Calculations on Ni4SiGe3 (space group Pmn21) (-3% uniaxial strain along [001]) with WC yield a mean density of states in a window of roughly ±0.4 eV centred on EF of 0.288 states/eV per atom.

With GGA-PBE, we obtain for NaCoO2 (space group Pmmn) (-1% uniaxial strain along [001]) a largest local magnetic moment (spin contribution) of 1.593 μ_B, an E_strained − E_unstrained of 0.623 meV/atom and a σ_uniaxial (tensile > 0) of -1.686 GPa.

With rigid-ion Morse (force field), we obtain for ordered Ba0.5Sr0.5ZrO3 (space group #123) (under biaxial strain of -0.8% in the (110) plane) an E_strained − E_unstrained of 2.026 meV/atom and a mean in-plane stress σ∥ (positive = tensile) of -2.821 GPa.

With vdW-DF-cx, we obtain for CuAlO2 (space group I-42d) a formation energy per atom of -2.0 eV per atom.

Calculations on 4H-SiC with PET-OMAD-S (machine-learned potential) yield a cell volume per atom of 10 Å³ per atom. Experiment gives SiC (R3m) a volume of 10.35 Å³/atom (diffraction).

With r²SCAN, we obtain for BiAuTe2 (space group #156) (remark: doubtful: it includes the strain energy of another functional's geometry) a formation energy per atom of 0.0 eV per atom.

With GGA-PBEsol, we obtain for zinc-blende GaP a direction-averaged hole mass mh (harmonic mean) of 0.206 mₑ. Experiment gives it a hole mass of 0.5 m_e (zincblende, 300 K).

Calculations on YLaO3 (space group #156) (+4.5% equibiaxial strain in (10-10), other strain components zero) with GGA-PBE yield an E_strained − E_unstrained of 41.32 meV/atom and a mean in-plane stress σ∥ (positive = tensile) of 8.846 GPa.